AlBN$_{2}$ (space group P$\bar{4}$m2, #115) / GW (G0W0 from PBE) / calculated band gap: 4.52 eV
ZnSe, under an applied pressure of 0.5 GPa / HSE06@PBE / calculated band gap: 2.41 eV; vs experimental value: ZnSe (F-43m) at ambient pressure: band gap 2.58 eV (298 K)
GaScYN$_{3}$ (space group P3m1, #156) / PBEsol0 / calculated band gap: 2.48 eV
ZnCdSnTe$_{3}$ (space group P3m1, #156) / HSE06@PBE / calculated band gap: 0.92 eV
blue gold (In$_{2}$Au), uniaxially strained by -1% along [110] / PBEsol+D3(BJ) / calculated band gap: 0.00 eV; vs experimental value: unstrained In2Au (Fm-3m): band gap 0 eV (a metal, no gap)
ordered Hf$_{0.25}$Zr$_{0.5}$Ti$_{0.25}$N (space group P4/mmm, #123) / PW91 / calculated band gap: 0.00 eV
vacancy-ordered double perovskite PdRb$_{2}$Br$_{6}$ / GGA-PBE / calculated band gap: 0.60 eV
alpha-Li$_{2}$O / HSE06@PBE / calculated band gap: 6.66 eV; vs experimental value: optical gap 6.6 eV (optical absorption)
wurtzite ZnS (space group P63mc), at 10 GPa / GW (G0W0 from PBE) / calculated band gap: 3.93 eV; vs experimental value: ZnS (2H, P63mc) at ambient pressure: band gap 3.91 eV (2 K, gap at Gamma)
hexagonal diamond Si (space group P63/mmc) / LAK / calculated band gap: 1.03 eV; vs experimental value: band gap 1.2 eV (4-layer polytype, optical transmission)
CdTe / HSE06 hybrid DFT / calculated band gap: 1.32 eV; vs experimental value: band gap 1.5 eV (sphalerite, at Γ)
PbMg$_{3}$Se$_{4}$ (space group P$\bar{4}$3m, #215) / WC / calculated band gap: 1.34 eV